{"formula": "ordered Sc₀.₈In₀.₂N", "sg": "C2/m", "xc": "GGA-PBE", "cell volume per atom [Å³/atom]": 11.8}
{"formula": "Ag₃LiH₄F₈", "sg": "R-3m", "case": "pressure: 6 GPa", "xc": "DFT-LDA", "cell volume per atom [Å³/atom]": 10.6}
{"formula": "AgCuCl₂", "sg": "P4/mmm", "xc": "mBJ", "average electron effective mass [m_e]": 0.38}
{"formula": "YAP (AlYO₃)", "xc": "r²SCAN", "cell volume per atom [Å³/atom]": 10.2, "observed": "AlYO3 (P63/mmc): volume 12.34 Å³/atom (diffraction)"}
{"formula": "NbFeBa₂O₆", "sg": "P4/mmm", "case": "biaxially strained by +3% in the (001) plane", "xc": "GGA-PBE", "remark": "not the ground state", "density of states within about 0.2 eV of the Fermi energy [states/eV per atom]": 0.211, "spin polarization ratio near the Fermi energy [%]": -39.41, "largest on-site spin moment [Bohr magnetons]": 3.725, "total energy per atom referenced to zero strain [meV per atom]": 19.22, "average in-plane stress (tensile positive) [GPa]": 7.047}
{"formula": "ordered Sc₀.₅In₀.₅N", "sg": "Pmmn", "xc": "GGA-PBE", "unit-cell parameter a [angstrom]": 3.280, "lattice constant b [angstrom]": 4.624, "unit-cell edge length c [angstrom]": 6.485, "crystallographic density Dx [g/cc]": 6.340, "nearest-neighbor distance averaged over all atoms [angstrom]": 2.264}
{"formula": "InZr₂B", "sg": "P6₃/mmc", "xc": "rSCAN", "density of states within about 0.2 eV of the Fermi energy [states/eV per atom]": 0.577}
{"formula": "rock-salt HfC", "sg": "Fm-3m", "xc": "GGA-PBEsol", "density of states within about 0.2 eV of the Fermi energy [states/eV per atom]": 0.144, "Voigt–Reuss–Hill shear modulus [GPa]": 194.6, "isotropic Young's modulus in the Voigt–Reuss–Hill (VRH) scheme [GPa]": 465.9, "elastic constant C11 [GPa]": 553.3, "elastic constant C12 [GPa]": 107.8, "elastic constant C44 [GPa]": 177.8, "observed": "shear modulus 193 GPa (B1 NaCl), Young's modulus 461 GPa (room-temperature experiment of Brown et al. 1966), C11 500 GPa (B1 NaCl, 298 K), C12 114 GPa (B1 NaCl, 298 K), C44 180 GPa"}
{"formula": "ordered Sn₁.₅Ge₁.₅N₄", "sg": "C2", "case": "under uniaxial strain of +1% in the [100] direction", "xc": "r²SCAN", "average electron effective mass [m_e]": 0.14}
{"formula": "Ga3AlP4", "sg": "Cm", "case": "+1% biaxial strain in the (010) plane", "xc": "HSE06@PBE", "calculated Eg^dir [eV]": 2.522}
{"formula": "In2Ga2PAs3", "sg": "R3m", "xc": "r²SCAN", "calculated E_gap [eV]": 0.41}
{"formula": "Ge₂SiC", "sg": "P-4m2", "case": "biaxially strained by -2% in the (100) plane", "xc": "r²SCAN", "cell volume per atom [Å³/atom]": 15.9}
{"formula": "AlGa₂PAs₂", "sg": "I-4m2", "case": "biaxially strained by -3.6% in the (100) plane", "xc": "PET-OMAD-S (machine-learned potential)", "total energy per atom referenced to zero strain [meV per atom]": 26.31, "average in-plane stress (tensile positive) [GPa]": -5.460}
{"formula": "MnCuK₃O₄", "sg": "Cmcm", "xc": "r²SCAN", "largest on-site spin moment [Bohr magnetons]": 3.610}
{"formula": "V₂NdBaO₅", "sg": "P4/mmm", "xc": "GGA-PBEsol", "remark": "doubtful: the run may have ended in a false, metastable or unconverged electronic or spin state", "ΔEf [eV atom⁻¹]": -2.76}
{"formula": "TaMoSe4", "sg": "P-6m2", "xc": "r²SCAN", "remark": "doubtful: it includes the strain energy of another functional's geometry", "ΔEf [eV atom⁻¹]": -0.80}
{"formula": "ordered In₀.₂Ga₀.₈P", "sg": "I-4m2", "xc": "PET-OMAD-S+D3(BJ) (machine-learned potential)", "Voigt–Reuss–Hill shear modulus [GPa]": 40.80, "isotropic Young's modulus in the Voigt–Reuss–Hill (VRH) scheme [GPa]": 104.9, "elastic constant C11 [GPa]": 145.2, "elastic constant C12 [GPa]": 34.78, "elastic constant C13 [GPa]": 63.18, "elastic constant C33 [GPa]": 118.3}
{"formula": "HfVPtSe6", "sg": "P3m1", "case": "+2% biaxial strain in the (11-20) plane", "xc": "GGA-PBE", "magnetization M [μ_B/atom]": 0.14}
{"formula": "Ge5Si", "sg": "P-3m1", "case": "-1% biaxial strain in the (0001) plane", "xc": "Tersoff (force field)", "wavenumber of the lowest-lying optical phonon at the Brillouin zone centre (negative if imaginary) [cm⁻¹]": 54.79}
{"formula": "HfSTe", "case": "two-dimensional crystal, in-plane strain: +1.5%, biaxial", "xc": "GGA-PBEsol", "wavenumber of the lowest-lying optical phonon at the Brillouin zone centre (negative if imaginary) [cm⁻¹]": 77.26}
{"formula": "KLaTi2O6", "sg": "Amm2", "case": "+0.5% biaxial strain in the (001) plane", "xc": "PET-OMAD-S (machine-learned potential)", "total energy per atom referenced to zero strain [meV per atom]": 0.620, "average in-plane stress (tensile positive) [GPa]": 1.653}
{"formula": "ordered Sn₀.₇₅Si₀.₂₅O₂", "sg": "Cmmm", "case": "+3% biaxial strain in (100), no Poisson relaxation", "xc": "PBE0@PBE", "calculated E_gap [eV]": 2.89}
{"formula": "HfTiO4", "sg": "Pmmm", "case": "+2% biaxial strain in the (001) plane", "xc": "PET-MAD-S 1.6 (machine-learned potential)", "total energy per atom referenced to zero strain [meV per atom]": 16.25, "average in-plane stress (tensile positive) [GPa]": 10.90}
{"formula": "ordered Hg₀.₅Cd₀.₅CO₃", "sg": "R-3", "xc": "HSE06+D3(BJ)", "calculated E_gap [eV]": 3.13}
{"formula": "Ni₂Pt₃Fe₅", "sg": "P4/mmm", "case": "biaxially strained by -3% in the (100) plane", "xc": "GGA-PBEsol", "magnetization M [μ_B/atom]": 1.58}
{"formula": "ferroelectric LiTaO3", "sg": "R3c", "case": "-1% uniaxial strain along [11-20]", "xc": "GGA-PBEsol", "unit-cell edge length c [angstrom]": 13.82, "crystallographic density Dx [g/cc]": 7.485, "nearest-neighbor distance averaged over all atoms [angstrom]": 1.939, "minimum distance from O to its nearest neighbors [angstrom]": 1.917, "longest O bond length in the first coordination shell [angstrom]": 2.286, "strain averaged over the two transverse directions [%]": 0.216, "observed": "unstrained LiTaO3 (R3c): a = 5.154, c = 13.781 Å (single crystal, 298 K, congruent composition), density 7450 kg/m³ (single crystal, trigonal 3m)"}
{"formula": "ordered LiCl₀.₅Br₀.₅", "sg": "P3m1", "xc": "GGA-PBEsol", "calculated E_gap [eV]": 5.00}
{"formula": "Nb₄Ti₄C₅", "sg": "Cm", "case": "biaxially strained by +2.4% in the (001) plane", "xc": "GGA-PBEsol", "density of states within about 0.4 eV of the Fermi energy [states/eV per atom]": 0.483, "total energy per atom referenced to zero strain [meV per atom]": 15.77, "average in-plane stress (tensile positive) [GPa]": 8.258}
{"formula": "ordered GaTe₀.₂₅Se₀.₅S₀.₂₅", "sg": "P3m1", "case": "-4.5% biaxial strain in (0001), no Poisson relaxation", "xc": "DFT-LDA", "total energy per atom referenced to zero strain [meV per atom]": 42.41, "average in-plane stress (tensile positive) [GPa]": -6.839}
{"formula": "RbO", "sg": "Immm", "xc": "GGA-PBE", "wavenumber of the lowest-lying optical phonon at the Brillouin zone centre (negative if imaginary) [cm⁻¹]": 84.04}
{"formula": "CuAgZr₂Si₄", "sg": "P-4m2", "xc": "DFT-LDA", "density of states within about 0.2 eV of the Fermi energy [states/eV per atom]": 0.390}
{"formula": "In4P2AsSb", "sg": "Cm", "xc": "PBE+D3", "ΔEf [eV atom⁻¹]": -0.19}